compound & symmetry & case & functional & result & observed \\
\hline
MgTiIrAl & F-43m & - & DFT-PBEsol & theoretical smallest direct gap 1.291 eV & - \\
calcium orthovanadate & C2/m & -2.25% uniaxial strain along [010], other dimensions held & evGW@r2SCAN & theoretical smallest direct gap 7.209 eV & unstrained Ca3V2O8 (R3c): optical gap 3.5 eV (fundamental absorption boundary, optical absorption) \\
Ga2Sc3N5 & C2/m & on the lattice of Ga2Al3N5 & GW (G0W0@PBE) & theoretical smallest direct gap 2.389 eV & - \\
SiH2Br2 & C2/c & - & HISS & theoretical smallest direct gap 6.804 eV; hole mass (harmonic mean over directions) 2.939 m_e & - \\
Pb4STe3 & P4/mmm & +2% uniaxial strain along [001] & hybrid DFT (HSE06) & theoretical smallest direct gap 0.567 eV; energy relative to the unstrained cell 4.300 meV/atom; uniaxial stress, positive in tension 2.030 GPa & - \\
post-perovskite MgGeO3 & Cmcm & at 2 GPa & DFT-PBEsol & theoretical smallest direct gap 2.889 eV & MgGeO3 (Pbca) at ambient pressure: optical gap 5.68 eV (polycrystal, 295 K, diffuse reflectance) \\
Cd5ZnSSe5 & P3m1 & -1% biaxial strain in the (0001) plane & hybrid DFT (HSE06) & theoretical smallest direct gap 1.537 eV; hole mass (harmonic mean over directions) 0.340 m_e; energy relative to the unstrained cell 1.750 meV/atom; mean in-plane stress, positive in tension -0.876 GPa & - \\
PbHg4Se2Te3 & I-4m2 & - & hybrid DFT (HSE06) & theoretical smallest direct gap 0.497 eV & - \\